Computed values

r²SCAN predicts that a (0 0 1)-oriented BaAg surface (space group Pnma) has a work function of 2.3 eV. a hybrid's calculation of manganese's light (HSE06 ΔSCF on r2SCAN+U's structure, scaled to measurement) gives rubidium magnesium chloride (RbMgCl$_3$) (space group P6$_3$/mmc) an energy of Mn²⁺'s emission of 1.80 eV.